Calculated properties

PBE0 predicts that Ni3B in Pnma has a volume of 9 Å³/atom. As measured, Ni3B (Pnma) has a volume of 9.48 Å³/atom (293 K, diffraction). HISS predicts that α-Bi<sub>2</sub>Mo<sub>3</sub>O<sub>12</sub> (r²SCAN-relaxed geometry) has a computed least direct gap of 4.21 eV. In experiments on it, the band gap is 2.88 eV. PBEsol predicts that cubic EuTiO<sub>3</sub> has a bulk modulus of 194 GPa. Experiment gives it a bulk modulus of 180.9 GPa (cubic perovskite, powder, 300 K, high-pressure x-ray diffraction). r2SCANh gives scheelite CaWO<sub>4</sub> an electronic permittivity of 3.47. Experimentally, it has an electronic permittivity of 3.65 (scheelite, in the basal plane). PBE predicts that monoclinic K<sub>2</sub>EuGeSe<sub>5</sub> in P2<sub>1</sub>/c, No. 14 (remark: it relaxed far from the starting structure) has a spin moment of Eu of 6.73 μB. optB88-vdW gives Na2Te in Fm-3m a volume of 32 Å³/atom. Experiment gives it a volume of 32.42 Å³/atom (diffraction). optB88-vdW predicts that Cs2CdGe3S8 in P212121 has a lattice constant a of 7.461 Å, a lattice constant b of 12.304 Å and a lattice constant c of 17.268 Å. In the lab, it shows a = 7.419, b = 12.51, c = 17.084 Å (293 K, diffraction, on the paper's own axes). r²SCAN gives CaAl4O7 in C2/c an energy of formation of -3.3 eV/atom. Experiment gives it a formation enthalpy of -4026 kJ/mol (298 K, Barin's thermochemical tables).